Computed values

copper(I) orthovanadate (space group I-42m) / DFT (r2SCAN) / density: 5.528 g/cm³ / mean distance to the nearest neighbour: 1.859 Å / lattice constant a: 4.534 Å / lattice constant c: 8.931 Å / mean distance from the Cu site to its 4 nearest neighbours: 2.027 Å
AlAg2Mg (space group Fm-3m) / DFT (PBE) / density of states within about 0.2 eV of the Fermi level: 0.211 states/eV per atom / mean Fermi velocity: 13.30 10⁵ m/s / shear modulus (Hill average): 29.91 GPa / Young's modulus (Hill average): 79.88 GPa / elastic constant C11: 96.18 GPa / elastic constant C12: 73.09 GPa
Zr2Pb3O7 (space group I4/mmm), at 3 GPa / revPBE / volume: 15 Å³/atom
scandium orthoaluminate (space group R32) / MACE-MPA-0 (machine-learned potential) / shear modulus (Hill average): 97.54 GPa / Young's modulus (Hill average): 249.9 GPa / elastic constant C11: 350.8 GPa / elastic constant C12: 144.8 GPa / elastic constant C13: 108.8 GPa / elastic constant C33: 297.8 GPa; vs experiment: ScAlO3 (perovskite, Pnma): shear modulus 140 GPa (isotropic aggregate)
2H delafossite copper indium oxide, +1% uniaxial strain parallel to [0001] / DFT (PBEsol) / energy relative to the unstrained cell: 1.007 meV/atom / uniaxial stress, positive in tension: 2.460 GPa
PtPdGeSi (space group Pm), under uniaxial strain of -3.6% in the [001] direction, other dimensions fixed / r2SCAN+rVV10 / density of states within about 0.4 eV of the Fermi level: 0.246 states/eV per atom
MoWS2Se2 (space group P-6m2), +0.75% uniaxial strain parallel to [1-100] / r2SCAN+D3(BJ)-ATM / hole mass (harmonic mean over directions): 0.768 m_e / energy relative to the unstrained cell: 0.681 meV/atom / uniaxial stress, positive in tension: 1.496 GPa
hexagonal lanthanum tribromide / revPBE+D3 / volume: 31 Å³/atom; vs experiment: volume 30.98 Å³/atom (diffraction)